DFT results

Calculations on HfSiC2 (space group P6_3mc, #186) with DFT (PBE) yield a softest optical mode frequency at q = 0 (negative if unstable) of 18.68 cm⁻¹. With DFT (PBE), we obtain for AlBiPAs (space group Pmm2, #25) (remark: doubtful) an average DOS within approximately ±0.2 eV of the Fermi level of 0.173 states/eV per atom. Calculations on lanthanum nickel oxide (La4Ni3O8) (space group I4/mmm, #139) (under biaxial strain of +2% in the (001) plane, other dimensions fixed) with DFT (PBE) yield a net magnetization of 0.12 μB/atom. Calculations on In2TeS (space group P21/m) with PET-OMat-S (machine-learned potential) (remark: doubtful) yield a ΔHf of -0.36 eV per atom. Calculations on potassium scandium ruthenium oxide (KScRu2O6) (space group Amm2, #38) with r2SCAN meta-GGA yield a net magnetization of 0.40 μB/atom. Calculations on InAgPI (space group R3m, #160) with PET-OMat-S (machine-learned potential) (remark: without LO-TO splitting) yield a highest optical phonon frequency at Γ of 202 cm⁻¹. With SevenNet-l3i5 (machine-learned potential), we obtain for ZrSiN2O (space group Cc, #9) (remark: without LO-TO splitting) a highest optical phonon frequency at Γ of 947 cm⁻¹. Calculations on CoPt2Cu2 intermetallic (space group R3m, #160) (uniaxial strain ∥ [11-20]: +3%) with WC yield a net magnetization of 0.40 μB/atom. With DFT-LDA, we obtain for lithium niobium oxide (LiNbO3) (space group C2/m, #12) (uniaxial strain ∥ [010]: +1.6%, transverse dimensions constant) (remark: doubtful) a directionally averaged hole effective mass (harmonic mean) of 1.404 m_0. Measurements on unstrained SiO2 (P3221) find a volume of 12.54 Å³/atom (diffraction). With Tersoff (force field), we obtain for SiO2 (space group Fddd, #70) (uniaxial strain ∥ [001]: +1.2%) a volume per atom of 15.0 A^3/atom. With PBE+D3(BJ), we obtain for HfNbSn2S8 (space group Cm) (-1% biaxial strain in the (100) plane) a volume per atom of 21.4 A^3/atom. With rev-vdW-DF2, we obtain for tin zirconium molybdenum sulfide (SnZr2MoS8) (space group P3m1, #156) an average DOS within approximately ±0.4 eV of the Fermi level of 0.261 states/eV per atom. With DFT (PBE), we obtain for MgCdSn2O6 (space group Cm) (-1% uniaxial strain along [100]) a lattice parameter along the a axis of 11.70 angstrom, a b lattice parameter of 3.272 angstrom, a length of lattice vector c of 7.439 angstrom, a crystal density of 5.732 g/cc, an average nearest-neighbor distance ⟨dNN⟩ of 2.053 angstrom and a shortest O–neighbor distance in the first coordination shell of 1.996 angstrom. Calculations on barium titanium ruthenium oxide (Ba2TiRuO6) (space group Fm-3m, #225) (starting from the Fm-3m structure) with DFT (PBEsol) (remark: doubtful: it includes the strain energy of another functional's geometry) yield a ΔHf of -2.55 eV per atom. With PET-MAD-S 1.6+D3(BJ) (machine-learned potential), we obtain for Ge3Si3N8 (space group Pm, #6) (biaxial ε∥ = +1%, (100) plane) an E_strain of 2.829 meV per atom and an avg. in-plane stress (+ = tension) of 4.005 GPa. With DFT (PBEsol), we obtain for WMoIr2Co4 intermetallic (space group Amm2, #38) a longest Ir–neighbour distance in the first coordination sphere of 2.711 angstrom.